Computed values

At the r²SCAN+D4 level, In2AlPSb2 in I-4m2 shows a hole mass (harmonic mean over directions) of 0.131 m_e.

At the TASK level, CaMgP in I4/mmm shows a hole mass (harmonic mean over directions) of 0.383 m_e.

At the DFT-PBEsol level, In2HfCl2Br4 in C2/m shows a hole mass (harmonic mean over directions) of 0.658 m_e.

According to DFT-r2SCAN, SnHg₃Se₄ in I-42m, no. 121 (remark: doubtful: the gap is so narrow that the bands may be inverted) has a hole mass (harmonic mean over directions) of 0.725 m_e.

According to AM05, BaCaY₄O₈ in F-43m, no. 216 has a hole mass (harmonic mean over directions) of 1.745 m_e and an energy of mixing from BaY2O4 and CaY2O4 in the Fd-3m structure of 9.420 meV/atom.

At the r²SCAN+D3(BJ) level, TaMoReSe₆ in Cm, no. 8 shows a hole mass (harmonic mean over directions) of 1.155 m_e.

According to DFT-HSE06, Ga2Si2O7 in C2/m (remark: doubtful) has a hole mass (harmonic mean over directions) of 1.510 m_e.

According to DFT-PBEsol, Sr₂SnTe₃ in C2/c, no. 15 has a hole mass (harmonic mean over directions) of 0.617 m_e.

At the DFT-r2SCAN level, SnGe2SiTe2S6 in P1 (remark: doubtful) shows a hole mass (harmonic mean over directions) of 1.456 m_e.

According to r²SCAN+rVV10, Mg₂ZrO₄ in C2/m, no. 12 has a hole mass (harmonic mean over directions) of 0.978 m_e.

At the DFT-r2SCAN level, Ba₃PbCa₄Te₈ in I4/mmm, no. 139 shows a hole mass (harmonic mean over directions) of 0.450 m_e and an energy of mixing from BaCaTe2 and PbCaTe2 in the P4/mmm structure of 6.653 meV/atom.

At the DFT (LDA) level, Y6TaNbO14 in C2 shows a hole mass (harmonic mean over directions) of 1.727 m_e.

According to DFT (LDA), CsLiCu2Br4 in I222 has a hole mass (harmonic mean over directions) of 1.801 m_e.

At the DFT-r2SCAN level, rhombohedral chromic chloride shows a hole mass (harmonic mean over directions) of 2.778 m_e and a largest spin moment on one atom of 2.956 μB. When it is measured, the ordered moment is 2.86 μB (for Cr, at 5.5 K, by neutron diffraction, on a single crystal).

At the mBJ level, K₄CuAgSbBi in Cm, no. 8 (remark: doubtful) shows a hole mass (harmonic mean over directions) of 2.067 m_e.

According to TASK, Al₃Ga₃N₅P in P1, no. 1 has a hole mass (harmonic mean over directions) of 0.918 m_e and a median energy of the optical transitions of 8.275 eV.